DFT results

Zr₅Sb₃ [P6₃/mcm] / DFT-r2SCAN / lattice parameter a: 8.486 angstrom / c-axis lattice parameter: 5.790 angstrom; vs measured: a = 8.405, c = 5.764 Å (hexagonal Mn5Si3-type, powder XRD Rietveld refinement)
CmSe₂ [P4/nmm], As_Se (8-fold site), 1-in-16 replacement / HISS (remark: doubtful) / total spin magnetic moment of the cell: 55.02 μB
K₂PtTe₂ [Immm] / MS-PBEl / calculated band-gap energy: 1.0 eV
(001)-oriented BaIn surface [Cmcm], d_slab = 5.5 Å / DFT-r2SCAN / vacuum work function: 2.4 eV